HfSiC2 (R3m), Ga_Si, substitution level 1/7
functional: DFT-r2SCAN
calculated largest spacing between adjacent energy levels near the Fermi level: 1.618 eV
calculated E_gap (HOMO-LUMO): 0.000 eV

CdHfAs2O8 (I-4m2), Ge_As (site 1 of 2), substitution level 1/6
functional: revPBE
calculated largest spacing between adjacent energy levels near the Fermi level: 2.815 eV
calculated E_gap (HOMO-LUMO): 0.000 eV

Ba4Cu2O3S3 (P1), neutral Vac_Ba (site 4 of 4), calculated in a cell of 36 atoms
functional: PBE0
remark: doubtful
calculated largest spacing between adjacent energy levels near the Fermi level: 1.195 eV

Ge3SiO8 (C2), Bi substituting for Ge (site 2 of 2), 8.33% Bi
functional: DFT-r2SCAN
calculated largest spacing between adjacent energy levels near the Fermi level: 2.388 eV
calculated E_gap (HOMO-LUMO): 0.845 eV

Ba2SrTi3O9 (Pmm2), neutral Vac_Ba, calculated in a cell of 30 atoms
functional: DFT-r2SCAN
calculated largest spacing between adjacent energy levels near the Fermi level: 2.146 eV
calculated E_gap (HOMO-LUMO): 0.000 eV

Ga4Se3S (P3m1), neutral Ga vacancy (site 3 of 4), 32-atom cell
functional: PBE+D3(BJ)
remark: doubtful: the moment doesn't fit the electron count, so bands are partly filled on this k-mesh
calculated largest spacing between adjacent energy levels near the Fermi level: 0.327 eV
calculated E_gap (HOMO-LUMO): 0.000 eV

ScCdInO4 (R3m), neutral Cd_i, calculated in a cell of 28 atoms
functional: DFT-HSE06
calculated largest spacing between adjacent energy levels near the Fermi level: 1.598 eV
calculated E_gap (HOMO-LUMO): 1.028 eV

CaCdC2O6 (R-3)
functional: DFT-PBE
calculated largest spacing between adjacent energy levels near the Fermi level: 3.672 eV
calculated E_gap (HOMO-LUMO): 3.672 eV

ordered Si0.5Ge0.5 (Cm), neutral Si_Ge (site 4 of 6), calculated in a cell of 36 atoms
functional: GFN1-xTB (tight binding)
calculated largest spacing between adjacent energy levels near the Fermi level: 0.323 eV
calculated E_gap (HOMO-LUMO): 0.323 eV
lab value: Si0.5Ge0.5 (alloy, amorphous): optical gap = 1.45 eV (film, hydrogenated a-Si,Ge:H, about 50 at.% Ge, glow discharge, Tauc plot)

beta-gallium nitride
functional: PBE+D3(BJ)
calculated largest spacing between adjacent energy levels near the Fermi level: 1.651 eV
calculated E_gap (HOMO-LUMO): 1.651 eV
lab value: band gap = 3.3 eV (zincblende, low temperature)

alpha-cristobalite silica (P4_12_12), Sb_Si, doped with 12.5% antimony
functional: MS2
calculated largest spacing between adjacent energy levels near the Fermi level: 3.094 eV
calculated E_gap (HOMO-LUMO): 1.063 eV
lab value: undoped SiO2 (amorphous, fused silica): band gap = 9.0 eV (298 K)

Mg2CdZnO4 (R3m), In_Cd, substitution level 1/4
functional: DFT-PBE
calculated largest spacing between adjacent energy levels near the Fermi level: 1.127 eV
calculated E_gap (HOMO-LUMO): 0.000 eV

CdTe (cadmium telluride) (P3m1)
functional: HSE06@PBE
calculated largest spacing between adjacent energy levels near the Fermi level: 1.570 eV
calculated E_gap (HOMO-LUMO): 1.570 eV
lab value: CdTe (F-43m): band gap = 1.45 eV (bulk)

Sc2InAlN4 (P2/m), Mn_Sc (site 1 of 2), -0.5% biaxial strain in the (001) plane (indexed on the ordered cell), 1 in 8
functional: DFT-r2SCAN
calculated largest spacing between adjacent energy levels near the Fermi level: 1.001 eV
calculated E_gap (HOMO-LUMO): 0.209 eV

Mg2CdZnS4 (R3m), Cl_S (next to 3 Mg and 1 Zn), substitution level 1/16
functional: DFT-PBEsol
remark: doubtful: the moment doesn't fit the electron count, so bands are partly filled on this k-mesh
calculated largest spacing between adjacent energy levels near the Fermi level: 1.514 eV
calculated E_gap (HOMO-LUMO): 0.000 eV

KSnAs (P6_3mc)
functional: WC
calculated largest spacing between adjacent energy levels near the Fermi level: 0.342 eV
calculated E_gap (HOMO-LUMO): 0.342 eV
lab value: optical gap = 0.65 eV (from a Tauc plot for an indirect gap, at an unstated temperature, by diffuse reflectance)